DFT results

formula	symmetry	system	theory	remark	result	experimental value
Tl$_{24}$CdZn$_7$Cl$_{40}$ (110) surface	No. 119	-	r²SCAN	-	surface energy 0.1 J m⁻²	-
NpNi$_4$Pt	No. 216	-	r²SCAN	the magnetic order is undecided	magnetization M 0.2 μB/atom	-
HfNi$_{12}$Ga$_3$	No. 123	-	r²SCAN	-	E$_{form}$ of the lowest-energy stoichiometric antisite pair 0.16 eV	-
BaCu$_2$Te$_2$	No. 62	-	derived from a search for surface states (r²SCAN+rVV10)	may differ on a face or cut of like energy	bulk bandgap retention at the surface with a semilocal functional 100 %	-
Zr$_4$CN$_3$	No. 166	V$_{N}^{×}$ defect	r²SCAN	-	vacancy-induced change in total magnetic moment 0.00 Bohr magnetons	-
RhHf6Mo11O48	Cm	-	HSE06	-	computed band-gap energy 1.9 eV	-
Hf3Tc2Pt	P4/mmm	-	r²SCAN	-	B$_0$ 197 GPa	-
Ni$_5$Sb	No. 139	no spin	r²SCAN+rVV10	-	formation energy 0.3 eV per atom	-
Hf3OsCu2	P4/mmm	-	r²SCAN	-	B$_0$ 165 GPa	-
Na2SnTeO6	P21/c	-	r²SCAN	-	crystallographic density D$_x$ 5.67 g/cm³; energy above the lowest-energy combination of other phases 45 meV per atom; cohesive energy (E$_{coh}$) 4.11 eV per atom	-
Al4Sb3As	I-42m	-	r²SCAN+rVV10	-	B$_0$ 62 GPa	-
Ga$_3$AlO$_6$	No. 148	-	HSE06	-	computed direct gap E$_g$^dir 5.45 eV; crystallographic density D$_x$ 5.91 g/cm³; energy above the lowest-energy combination of other phases 29 meV per atom	Al0.5Ga1.5O3 (alloy, monoclinic beta, C2/m): band gap 5.15 eV (film, XPS energy loss onset)
Ta$_2$Co$_{21}$B$_6$	No. 225	-	r²SCAN	-	magnetization M 0.9 μB/atom	-
Zr$_4$NbGa$_3$ (110) surface	No. 140	-	r²SCAN	-	surface energy 1.9 J m⁻²	-
YMn2B6 (yttrium manganese boride)	#71	-	r²SCAN	-	computed band-gap energy 0.0 eV	-
Ca$_2$GaSnN (013) surface	No. 11	-	r²SCAN	perhaps lowered by a distortion	surface energy 0.6 J m⁻²	-
AgIn$_5$Te$_8$	No. 111	-	r²SCAN+rVV10	-	formation energy -0.4 eV per atom	formation enthalpy -0.3754 eV/atom (powder, 298 K, solid-state EMF at 420-489 K)
Ga2SnTe	I-42d	(116) surface	r²SCAN+rVV10	-	surface energy 0.7 J m⁻²	-
Ga2Si2O7	P21/c	-	r²SCAN+rVV10	-	crystallographic density D$_x$ 4.29 g/cm³; energy above the lowest-energy combination of other phases 28 meV per atom; cohesive energy (E$_{coh}$) 5.85 eV per atom	-
DySe$_2$ (001) surface	No. 129	-	r²SCAN	-	ΔE$_{ads}$ of undissociated H$_2$ at the r²SCAN level -0.10 eV	-
In$_4$As$_3$P (110) surface	No. 25	-	r²SCAN+rVV10	-	surface energy 0.9 J m⁻²	-
Cu2HgGeSe2S2	C2	-	HSE06	-	computed direct gap E$_g$^dir 0.75 eV; computed fundamental gap including spin–orbit effects 0.73 eV	-
3C-SiC	-	no spin	r²SCAN	-	computed band-gap energy 1.7 eV	SiC (3C, F-43m): band gap 2.2 eV (298 K)
X2-Lu$_2$SiO$_5$	-	-	r²SCAN+rVV10	-	crystallographic density D$_x$ 7.53 g/cm³; energy above the lowest-energy combination of other phases -11 meV per atom; cohesive energy (E$_{coh}$) 7.20 eV per atom	density 7.4 g/cm³
Li$_2$Zn$_2$W$_2$O$_9$	No. 165	-	r²SCAN	-	proportion of the equilibrium crystal habit covered by {0001} faces 41.1 %	-
AuCd-type MoIr	-	Ge at infinite dilution	r²SCAN	-	ΔH$_{sol}$(Ge) -0.14 eV; ΔH$_{sol}$(Ge) at saturation 0.21 eV; volume change per Ge solute atom 0.5 Å^3	-
Zr8C5	R-3m	-	r²SCAN	-	crystal elongation from the Wulff construction 1; flatness of the Wulff polyhedron 1.097; weighted surface energy of the Wulff shape 1.92 J m⁻²; 5 nm particle formation energy -0.559 eV per atom	-
Sc$_2$S	No. 166	-	r²SCAN+rVV10	-	crystallographic density D$_x$ 3.31 g/cm³; energy above the lowest-energy combination of other phases 49 meV per atom; cohesive energy (E$_{coh}$) 5.23 eV per atom; total DOS at the Fermi energy 0.70 per eV per atom	-
Y$_2$Ti$_3$O$_9$	No. 62	-	r²SCAN	-	B$_0$ 171 GPa	-
BaHf$_4$Se$_8$ (0001) surface	No. 166	-	r²SCAN+rVV10	-	work function 2.0 eV	-
LaNb$_7$O$_{12}$	No. 14	Li$_{i}$ defect	the study of a defect (r²SCAN, against HSE06's band edges)	-	formation energy of the defect with the Fermi level at mid-gap, under growth conditions that favour it 0.31 eV; interstitial formation energy at mid-gap (elemental reference) -1.55 eV	-
Hf$_2$ZrN$_4$ (201) surface	No. 62	-	r²SCAN+rVV10	-	semilocal ionisation potential IP = E$_{vac}$ − E$_V$ 5.45 eV; semi-local DFT electron affinity (EA) 4.03 eV	-